Se8Sn3Zr, atomically thin sheet by hybrid DFT (HSE06) -> electron affinity 5.7 eV
ordered GeS0.5Se0.5 [P21/m], atomically thin sheet, 1-layer by DFT-LDA -> electron affinity 3.7 eV
M'-YTaO4 [P2/c], (010) surface, 16.3 Å film by DFT (PBEsol) -> electron affinity 3.5 eV
GeSiO4 [P21/c], (001) surface, 4.7 Å film by DFT (PBEsol) -> electron affinity 4.0 eV
rock-salt NaCl [Fm-3m], (001) surface, 11.2 Å film by DFT (r2SCAN) -> electron affinity 1.1 eV; vs observed: NaCl (rock salt, Fm-3m): electron affinity 0.5 eV (single crystal, from lowering of Na work function at Na colloids in NaCl, photoconductivity versus photoemission threshold)
corundum-type indium(III) oxide, (0001) surface, 12.1 Å thick layer by HSE06@PBE -> electron affinity 4.7 eV; vs observed: In2O3 (Ia-3): electron affinity 4.5 eV
MgO3Zn2 [P3m1], (11-20) surface, 8.0 Å thick layer by DFT-LDA -> electron affinity 4.2 eV
CdZn2Te3 [P3m1], (11-20) surface, 8.9 Å film by DFT (PBE) -> electron affinity 3.7 eV
CoIrSi2 [P21], (1 0 0) surface, 4.6 Å thick layer by DFT (PBEsol) -> electron affinity 4.7 eV
AlInPSb [R3m], (11-20) surface, 8.4 Å thick layer by DFT (PBE) -> electron affinity 4.0 eV
2H-aluminium phosphide, (11-20) surface, 9.7 Å thick layer by DFT (PBEsol) -> electron affinity 4.0 eV
B1 yttrium mononitride, (0 0 1) surface, 12.3 Å thick layer by DFT-LDA -> electron affinity 3.4 eV
SnSi2 [Imm2], (010) surface, 18.4 Å film, hydrogen-capped by DFT (r2SCAN) -> electron affinity 3.9 eV
yttria (Y2O3) [P-421c], (0 0 1) surface, 5.9 Å thick layer by DFT (PBEsol) -> electron affinity 1.6 eV; vs observed: Y2O3 (Ia-3): electron affinity 1.84 eV
ZnO [P42/mnm], (110) surface, 17.6 Å film by DFT (PBEsol) -> electron affinity 5.1 eV; vs observed: ZnO (P63mc): electron affinity 4.4 eV
CCsNS, (100) slab, roughly 8 Å in thickness, outermost S sites occupied by O by DFT (PBE) -> electron affinity 1.1 eV
Pb2SSe [R-3m], (11-20) surface, 8.5 Å film by DFT (PBE) -> electron affinity 3.4 eV
Sn3Ge2Si [P3m1], (11-20) surface, 6.4 Å film, hydrogen-capped by DFT (PBE) -> electron affinity 3.8 eV
O4TiV [Cmmm], (1 0 0) surface, 12.9 Å thick layer by DFT (r2SCAN) -> electron affinity 6.0 eV
ordered Sc0.5Al0.5N, (11-20) slab, ~9 Å slab cut parallel to the {110} planes of the cubic parent structure by DFT (r2SCAN) -> electron affinity 2.6 eV
orthorhombic zinc germanium nitride [Pna21], (1 0 0) surface, 13.8 Å thick layer by optB88-vdW -> electron affinity 4.8 eV
monoclinic Cu2GeS3 [Cc], (010) surface, 5.7 Å film by r2SCAN+D3(BJ)-ATM -> electron affinity 5.3 eV
WMoS3Se [Cm], sheet, 2 layers by DFT (r2SCAN) (remark: doubtful) -> electron affinity 4.6 eV
InSe [R3m], sheet, 3 layers by rSCAN -> electron affinity 4.6 eV; vs observed: InSe (layered, R3m): electron affinity 4.45 eV (few layers)